Simulation summary

| Formula | Symmetry | Theory | Remark | Highest Γ-point phonon frequency [cm-1] | observed |
|---|---|---|---|---|---|
| SrFe2As2 (strontium iron arsenide) | I4/mmm | MS2 | without LO-TO splitting | 268 | highest zone-centre phonon = 264 cm⁻¹ (tetragonal ThCr2Si2 type, 300 K, polarized Raman scattering) |
| V2GeC MAX phase | - | optB88-vdW | without LO-TO splitting | 664 | - |
| rocksalt lithium bromide | - | BLYP | without LO-TO splitting | 78 | LiBr (Fm-3m): highest zone-centre phonon = 170 cm⁻¹ (film, far-infrared transmission) |
| zinc-blende GaN | F-43m | PET-MAD, harmonic, on a structure that the potential relaxed and DFT didn't | without LO-TO splitting | 550 | highest zone-centre phonon = 552 cm⁻¹ |
| rutile MnF2 | P42/mnm | rVV10 | without LO-TO splitting | 452 | highest zone-centre phonon = 480.5 cm⁻¹ (rutile, antiferromagnetic, 5 K, Raman scattering) |
| B1 lithium hydride | - | DFT-PBE | without LO-TO splitting | 584 | highest zone-centre phonon = 590.4 cm⁻¹ (zone-centre TO phonon) |
| rock-salt SrO | Fm-3m | SCAN | without LO-TO splitting | 235 | highest zone-centre phonon = 227 cm⁻¹ (infrared dielectric response) |
| SbSeI (antimony selenide iodide) | Pnma | DFT-r2SCAN | without LO-TO splitting | 222 | SbSeI (Pnma): highest zone-centre phonon = 206 cm⁻¹ (film, Raman scattering) |